At the WC level, Ba$_2$CaO$_6$W (I4/m, tetragonal) shows an electron effective mass of 0.83 mₑ.
According to PET-OMat-S+D3(BJ) (machine-learned potential), MgLa2O4 (I4/mmm) (+0.8% biaxial strain in the (001) plane) has a volume per atom of 13.6 Å³ per atom.
According to MS2, WTiAl10 (P312) (remark: doubtful) has a DOS near E$_F$ (about ±0.4 eV) of 0.445 states/eV per atom.
At the LDA (VWN) level, B1 HLi shows a calculated band-gap energy of 2.60 eV.
According to DFT-PBE, rutile WO2 (P42/mnm) has a DOS near E$_F$ (about ±0.2 eV) of 0.294 states/eV per atom.
At the DFT-PBE level, O$_4$SiTi (P2, monoclinic) shows a minimum first-shell coordination distance d$_{min}$ of Si of 1.630 Å and a longest Si–neighbour distance in the first coordination sphere of 1.637 Å.
According to DFT-r2SCAN, NaS$_3$Ta (R3m, rhombohedral) (P = 2 GPa) has a calculated min. direct gap of 1.808 eV.
According to B3LYP, Al$_4$PSb$_3$ (P-43m, cubic) (fixed Al$_4$As$_3$P cell) has a calculated min. direct gap of 1.792 eV.
According to PET-OMAD-S+D3(BJ) (machine-learned potential), Ga4TeSe2S (R3m) (+4.5% biaxial strain in the (0001) plane) has a strain energy of 29.37 meV atom⁻¹ and a half-trace of the in-plane stress tensor (compression negative) of 4.164 GPa.
At the PBE+D3 level, AuLi (P2/m, monoclinic) shows a calculated band-gap energy of 0.00 eV.
At the DFT-PBEsol level, beta-tridymite O$_2$Si ([0001] axis strained uniaxially by +1.6%) shows a strain energy of 2.681 meV atom⁻¹ and a uniaxial tensile stress (negative in compression) of 3.279 GPa.
According to GFN1-xTB (tight binding), hexagonal-diamond Ge (P63/mmc) has a volume per atom of 24.3 Å³ per atom. As measured, Ge (Fd-3m) has a volume of 22.63 Å³/atom (diffraction).
At the DFT-PBEsol level, BrCs$_2$IO$_6$ (Cm, monoclinic) (remark: without LO-TO splitting) shows a highest optical phonon frequency at Γ of 784 1/cm.
At the DFT-PBE level, a two-dimensional crystal of S$_3$Sb$_4$Te$_3$ shows an ionization potential (IP) of 4.88 eV.
At the MACE-MPA-0+D3(BJ) (machine-learned potential) level, AlGa$_2$N$_3$ (P3m1, trigonal) shows a modulus of rigidity (Hill average) of 102.1 GPa, a VRH Young's modulus of 255.6 GPa, an elastic constant C$_{11}$ of 342.1 GPa, an elastic constant C$_{12}$ of 101.8 GPa, an elastic constant C$_{13}$ of 68.06 GPa and an elastic constant C$_{33}$ of 384.6 GPa.
According to DFT-PBE, Co$_7$Ge$_6$Hf$_4$ (Im-3m, cubic) has a net spin moment of 0.00 μB/atom.
According to PET-OMat-S (machine-learned potential), C$_6$Nb$_5$ (P6$_3$/mcm, hexagonal) has a volume per atom of 12.2 Å³ per atom.
According to DFT (LDA), Se$_3$SnZn$_2$ (Immm, orthorhombic) has a DOS near E$_F$ (about ±0.2 eV) of 0.211 states/eV per atom.
At the DFT-r2SCAN level, Ni5Ge2Si3 (C2/m) shows a calculated band-gap energy of 0.00 eV.
According to WC, Ag$_2$AlLi (P4/mmm, tetragonal) has a DOS near E$_F$ (about ±0.2 eV) of 0.254 states/eV per atom and an average v$_F$ of 12.14 10⁵ m/s.
At the DFT-PBEsol level, Ba2ZrTiO6 (P4/mmm) (+0.8% uniaxial strain along [001]) shows a calculated band-gap energy of 1.84 eV. Measurements on unstrained Ba2ZrTiO6 (alloy, Pm-3m) find a band gap of 3.3 eV (diffuse reflectance).
According to rigid-ion Morse (force field), SrZrO3 (P4/mbm) has a total energy with respect to the Pm-3m structure of -14.67 meV atom⁻¹.
According to PET-OMat-S (machine-learned potential), BaPtBi (P213) (remark: without LO-TO splitting) has a highest optical phonon frequency at Γ of 142 1/cm.
According to HSE06@PBE, GeS$_2$Sn (Cm, monoclinic) has a calculated band-gap energy of 0.33 eV.
At the DFT-PBEsol level, AlB$_2$GaN$_4$ (P3m1, trigonal) (ε$_{biax}$ = +1.5% in the (0001) plane, all other strains zero) shows a hole conductivity effective mass (directional harmonic mean) of 1.053 mₑ, a strain energy of 6.579 meV atom⁻¹ and a half-trace of the in-plane stress tensor (compression negative) of 8.428 GPa.
According to DFT-PBE, K5NCl2 (P4/mmm) has a formation enthalpy of -0.65 eV/atom.
At the CHGNet 0.3.0 (machine-learned potential) level, HfMoO$_5$ (I4mm, tetragonal) (remark: without LO-TO splitting) shows a highest optical phonon frequency at Γ of 913 1/cm.
At the DFT-HSE06 level, Na2PtO2 (Immm) (+0.5% uniaxial strain along [001]) shows a calculated min. direct gap of 3.299 eV.
At the revPBE level, a sheet of ZrTe2 (remark: without LO-TO splitting) shows a highest optical phonon frequency at Γ of 206 1/cm.
According to CHGNet 0.3.0 (machine-learned potential), HfNbV2O8 (No. 10) ((001) biaxial strain, ε = +3%) has a volume per atom of 11.7 Å³ per atom.
At the PBE+D3 level, In3GaS6 (R3) (remark: doubtful: it includes the strain energy of another functional's geometry) shows a formation enthalpy of -0.64 eV/atom.
According to DFT (LDA), GaInPSb (C2/m) has a formation enthalpy of 0.09 eV/atom.